Computed values

Q: What does SOGGA give for tetragonal intermetallic Rb₂CaMgBi₂ (space group P4̄m2)?
A: The softest optical mode frequency at q = 0 (negative if unstable) is 50.20 1/cm.

Q: What does GGA-PBEsol give for monoclinic GeI₂Sr₄Te (space group P2/m) (+1.5% strain applied along the [100] axis)?
A: The softest optical mode frequency at q = 0 (negative if unstable) is 32.69 1/cm.

Q: What does SevenNet-0 (machine-learned potential) give for monoclinic monocalcium aluminate (space group P2₁/m) ((001)-plane biaxial strain: +0.8%)?
A: The softest optical mode frequency at q = 0 (negative if unstable) is 122.4 1/cm.

Q: What does HSE06 hybrid DFT give for rock salt lead sulfide (+0.5% strain applied along the [110] axis)?
A: The softest optical mode frequency at q = 0 (negative if unstable) is 25.15 1/cm.

Task: estimate the r2SCAN meta-GGA result for CuAu-type copper indium sulfide ((001)-plane biaxial strain: +1%).
Answer: softest optical mode frequency at q = 0 (negative if unstable) 66.36 1/cm

Task: estimate the r2SCAN meta-GGA result for rhombohedral LuRhF₆ (lutetium rhodium fluoride) (space group R3̄).
Answer: softest optical mode frequency at q = 0 (negative if unstable) 123.0 1/cm, mean high-frequency relative permittivity 2.642 and directionally averaged long-wavelength refractive index 1.625

Task: estimate the PET-MAD-S 1.6 (machine-learned potential) result for monoclinic HfSe₂SnTe₂ (space group C2/m) (remark: doubtful: it relaxed to a cell whose proportions differ from the given one's by over 8%).
Answer: softest optical mode frequency at q = 0 (negative if unstable) 41.96 1/cm

Task: estimate the GGA-PBEsol result for Hg2Mg4SeTe5 (space group P3m1) (+1.6% uniaxial strain along [11-20], other dimensions held).
Answer: softest optical mode frequency at q = 0 (negative if unstable) 15.47 1/cm

Task: estimate the GGA-PBEsol result for orthorhombic ordered Mg₀.₆Cd₀.₄O (space group Immm).
Answer: softest optical mode frequency at q = 0 (negative if unstable) 89.23 1/cm, isotropic average of the lattice thermal conductivity tensor at room temperature 7.869 W/(m K) and lattice thermal conductivity (κxx + κyy + κzz)/3 at room temperature with one isotope per element 7.977 W/(m K)

Task: estimate the HSE06 hybrid DFT result for monoclinic ordered Cs₀.₂₅Rb₀.₂₅K₀.₅I (space group P2/m).
Answer: softest optical mode frequency at q = 0 (negative if unstable) 26.13 1/cm

Task: estimate the GGA-PBEsol result for rhombohedral ordered TaAs₀.₅P₀.₅ (space group R3m).
Answer: softest optical mode frequency at q = 0 (negative if unstable) 119.3 1/cm

Task: estimate the vdW-DF-cx result for rhombohedral intermetallic SrIr₂Zn (space group R3̄m).
Answer: softest optical mode frequency at q = 0 (negative if unstable) 61.60 1/cm

Task: estimate the HSE06 hybrid DFT result for tetragonal Ca₂PdH₄ (calcium palladium hydride) (space group I4/mmm).
Answer: softest optical mode frequency at q = 0 (negative if unstable) 114.8 1/cm

Task: estimate the r2SCAN+rVV10 result for trigonal AlSiTe₃ (space group P3̄1m).
Answer: softest optical mode frequency at q = 0 (negative if unstable) 68.96 1/cm

Q: What does HSE06 hybrid DFT give for triclinic ordered CaAs₀.₂₅P₂.₇₅ (space group P1)?
A: The softest optical mode frequency at q = 0 (negative if unstable) is 58.25 1/cm.

Q: What does r2SCAN meta-GGA give for hexagonal intermetallic MgLuZn (space group P6̄2m)?
A: The softest optical mode frequency at q = 0 (negative if unstable) is 73.84 1/cm.

Q: What does rVV10 give for rhombohedral graphite (carbon) (space group R3̄m) (-2% strain applied along the [112̄0] axis)?
A: The softest optical mode frequency at q = 0 (negative if unstable) is 858.7 1/cm.

Task: estimate the r2SCAN meta-GGA result for tetragonal Fr₂CdH₄ (francium cadmium hydride) (space group I4/mmm) (remark: doubtful: two programs disagree under PBEsol).
Answer: softest optical mode frequency at q = 0 (negative if unstable) -134.8 1/cm

Task: estimate the GGA-PBEsol result for orthorhombic ordered CdS₀.₇₅Se₀.₂₅ (space group Pmm2).
Answer: softest optical mode frequency at q = 0 (negative if unstable) 40.66 1/cm, isotropic average of the lattice thermal conductivity tensor at room temperature 8.874 W/(m K) and lattice thermal conductivity (κxx + κyy + κzz)/3 at room temperature with one isotope per element 9.126 W/(m K)

Task: estimate the HSE06 hybrid DFT result for monoclinic RbLiZn₃O₄ (rubidium lithium zinc oxide) (space group Cm).
Answer: softest optical mode frequency at q = 0 (negative if unstable) 91.47 1/cm

Task: estimate the HSE06 hybrid DFT result for rhombohedral MgBi₂HfO₆ (magnesium bismuth hafnium oxide) (space group R3) (sheared by +4.5% between the [112̄0] and [0001] axes).
Answer: softest optical mode frequency at q = 0 (negative if unstable) 57.26 1/cm

Task: estimate the PET-OMAD-S (machine-learned potential) result for hexagonal intermetallic SrAu₃Ga₂ (space group P6/mmm).
Answer: softest optical mode frequency at q = 0 (negative if unstable) 25.81 1/cm

Q: What does PET-OMAD-S (machine-learned potential) give for Zn2GeSiN4 (space group Pm)?
A: The softest optical mode frequency at q = 0 (negative if unstable) is 105.4 1/cm.

Q: What does GGA-PBEsol give for Si (space group Ia-3) (-3% biaxial strain in the (001) plane) (remark: metallic, and in good metals electrons carry most of the heat; the lattice part leaves out scattering by electrons, so may be too high)?
A: The softest optical mode frequency at q = 0 (negative if unstable) is 135.3 1/cm, the isotropic average of the lattice thermal conductivity tensor at room temperature is 5.597 W/(m K) and the lattice thermal conductivity (κxx + κyy + κzz)/3 at room temperature with one isotope per element is 5.628 W/(m K).
Experiment gives unstrained Si (Ia-3) a thermal conductivity of 20 W/(m K) (polycrystal, 300 K, measured total).

Q: What does Stillinger-Weber (force field) give for Cd3ZnS3Te (space group Pm) (+1% biaxial strain in the (010) plane)?
A: The softest optical mode frequency at q = 0 (negative if unstable) is 78.48 1/cm.

Task: estimate the r2SCAN meta-GGA result for tetragonal intermetallic MgAuZn₂ (space group I4̄m2).
Answer: softest optical mode frequency at q = 0 (negative if unstable) 98.53 1/cm

Task: estimate the GGA-PBEsol result for trigonal As₃Ga₂In₄P₃ (space group P3m1).
Answer: softest optical mode frequency at q = 0 (negative if unstable) 30.83 1/cm, isotropic average of the lattice thermal conductivity tensor at room temperature 14.89 W/(m K), phonon thermal conductivity perpendicular to the c-axis at room temperature 16.73 W/(m K) and lattice thermal conductivity (κxx + κyy + κzz)/3 at room temperature with one isotope per element 14.98 W/(m K)

Q: What does r2SCAN meta-GGA give for VRuCu2 (space group P4/mmm)?
A: The softest optical mode frequency at q = 0 (negative if unstable) is 164.0 1/cm.

Q: What does EAM (force field) give for CoPtCu10 (space group C2/m)?
A: The softest optical mode frequency at q = 0 (negative if unstable) is 87.06 1/cm.

Q: What does GGA-PBEsol give for LiMgInO3 (space group Imm2)?
A: The softest optical mode frequency at q = 0 (negative if unstable) is 170.3 1/cm, the mean high-frequency relative permittivity is 3.976, the isotropic average of the lattice thermal conductivity tensor at room temperature is 7.729 W/(m K), the lattice thermal conductivity (κxx + κyy + κzz)/3 at room temperature with one isotope per element is 7.747 W/(m K) and the directionally averaged long-wavelength refractive index is 1.994.

Q: What does HSE06 hybrid DFT give for tetragonal intermetallic BaMgAl₃ (space group I4̄m2) (+1% strain applied along the [100] axis)?
A: The softest optical mode frequency at q = 0 (negative if unstable) is 109.8 1/cm.

Task: estimate the GGA-PBEsol result for tetragonal Zn₃CoN (zinc cobalt nitride) (space group P4/mmm) (uniaxially strained by +2% along [001], zero transverse strain).
Answer: softest optical mode frequency at q = 0 (negative if unstable) -120.3 1/cm